PBE gives substitutional Rb on the K site in K2LiAgS2 [P-4m2] (1 in 8) a lattice constant a of 4.379 Å, a lattice constant c of 7.393 Å, a mean distance from the doped site to its 9 nearest neighbours of 3.361 Å and a change in volume per atom of 1.225 %.
PBEsol predicts that substitutional C on the N site in ordered Ga0.25Al0.75N [P-43m] (1 in 16) has a lattice constant a of 4.422 Å, a mean distance from the doped site to its 4 nearest neighbours of 1.950 Å and a change in volume per atom of 1.067 %.
rev-vdW-DF2 gives FePTe3 [R-3] a lattice constant a of 6.844 Å, a lattice constant c of 17.14 Å, a density of 6.730 g/cm³, a mean distance to the nearest neighbour of 2.477 Å and a mean spacing of the layers of 5.713 Å.
PBEsol gives substitutional Te on the Sb site (site 3 of 3) in ordered AlP0.25Sb0.75 [Cm] (16.7% Te) a lattice constant a of 15.55 Å, a lattice constant b of 4.266 Å, a lattice constant c of 7.323 Å, a mean distance from the doped site to its 4 nearest neighbours of 2.734 Å and a change in volume per atom of 0.109 %.
PBE predicts that CeCu2Ge2 [I4/mmm] has a lattice constant a of 4.163 Å and a lattice constant c of 10.22 Å. As measured, CeCu2Ge2 (I4/mmm) has a = 4.17, c = 10.2 Å (X-ray powder diffraction).
PBE predicts that substitutional Ga on the Ge site (site 2 of 3) in ordered Ge1.5Si1.5N4 [Cc] (1 in 6) has a lattice constant a of 8.093 Å, a lattice constant b of 13.98 Å, a lattice constant c of 5.807 Å, a mean distance from the doped site to its 4 nearest neighbours of 1.896 Å and a change in volume per atom of 0.819 %.
PBEsol predicts that InAl2P3 [P3m1] has a lattice constant a of 3.964 Å and a lattice constant c of 9.711 Å.
r2SCAN predicts that ordered Hf0.75Zr0.25O2 [P-42m] has a lattice constant a of 5.051 Å, a lattice constant c of 5.187 Å, a density of 9.470 g/cm³, a mean distance to the nearest neighbour of 2.051 Å and a mean distance from Hf to its 4 nearest neighbours of 2.050 Å.
PBE predicts that Hf5C2N3 [R-3m] has a lattice constant a of 3.250 Å, a lattice constant c of 39.74 Å, a density of 13.14 g/cm³, a mean distance to the nearest neighbour of 2.281 Å and a shortest distance between two atoms of 2.268 Å.
r2SCAN gives substitutional I on the S site in ordered Cd0.5Zn0.5S0.5Se0.5 [P3m1] (1 in 9) a lattice constant a of 4.113 Å, a lattice constant c of 6.811 Å, a mean distance from the doped site to its 4 nearest neighbours of 2.948 Å and a change in volume per atom of 4.030 %.
PBE predicts that ordered Ga1.5Al0.5BP3 [Cm] has a lattice constant a of 6.342 Å, a lattice constant b of 11.00 Å and a lattice constant c of 6.374 Å.
PBE predicts that ordered Ga0.6Al0.4As [R3m] has a lattice constant a of 4.062 Å and a lattice constant c of 49.67 Å.
r2SCAN gives substitutional Hf on the Nb site in Ta2NbWMo2 [Cmm2] (1 in 4) a lattice constant a of 3.223 Å, a lattice constant b of 4.656 Å, a lattice constant c of 13.46 Å, a mean distance from the doped site to its 8 nearest neighbours of 2.822 Å and a change in volume per atom of 0.683 %.
PBE predicts that GaSn [I-4m2] has a lattice constant a of 5.549 Å, a lattice constant c of 3.097 Å, a density of 6.564 g/cm³, a mean distance to the nearest neighbour of 2.880 Å and a shortest distance between two atoms of 2.880 Å.
PBEsol predicts that Li4Au2GaAs [Cm] has a lattice constant a of 7.526 Å, a lattice constant b of 4.342 Å, a lattice constant c of 7.646 Å, a density of 7.972 g/cm³, a mean distance to the nearest neighbour of 2.626 Å and a mean distance from As to its 14 nearest neighbours of 2.859 Å.
PBEsol gives substitutional Pb on the In site in luzonite-type In0.25Ga0.75As (1 in 4) a lattice constant a of 5.798 Å, a mean distance from the doped site to its 4 nearest neighbours of 2.717 Å and a change in volume per atom of 1.628 %.